Computed values

Ti16Fe15As [Fm-3m] was studied in r2SCAN meta-GGA, where its rigidity modulus equals 63 GPa and its Young's modulus (Y) equals 153 GPa.
Within vdW-DF3-opt2, ZrNa₂N₂ [P3̄m1, no. 164] is found to have an E_form of -0.8 eV/atom.
pyrite-type RuS2 [Pa-3] was studied in r2SCAN meta-GGA, where its volume equals 15 Å³ per atom. In the lab, it shows a volume of 14.72 Å³/atom (diffraction).
Ti7Bi [Cmmm] was studied in r2SCAN+rVV10, where its maximum on-site magnetic moment equals 1.16 μB, its spontaneous magnetization equals 0.00 T and its abs((N_↑ − N_↓)/(N_↑ + N_↓)) at EF equals 0.00 %.
CaAg6Cd6 [Immm] was studied in r2SCAN+rVV10, where its elongation of the equilibrium crystal shape equals 1.01, its equilibrium crystal shape (ECS) flatness equals 1.04, its Wulff area ratio A_{hkl}/A_total for the dominant form equals 15 %, its weighted surface energy of the Wulff shape equals 1.035 J/m^2, its 5 nm particle formation energy equals 0.025 eV/atom and its sphericity of the Wulff shape equals 0.97.
anti-ThCr2Si2-type BiCe₂O₂ (102) was studied in r2SCAN+rVV10, where its surface energy γ equals 0.9 J/m^2.
BaNdInO4 [P21/c] was studied in r2SCAN meta-GGA, where its high-frequency dielectric constant ε∞ (r2SCAN) equals 4.19.
Within LDA against the same mixture relaxed again, SnAg₂Sr₂ [C2/c, no. 15] (compare: mixture) is found to have a LDA energy relative to the mixture of competing phases of -4 meV per atom.